First-principles data

Compound  Symmetry  Functional  Calculated smallest valence-to-conduction band separation at the same k-point [eV]  measured
NaMnSb (sodium manganese antimonide)  Cmcm  HSE06  1.55  -
CaSnN2  Pna21, #33  HSE06  2.47  CaSnN2 (R-3m): band gap 2.3 eV (UV-vis diffuse reflectance)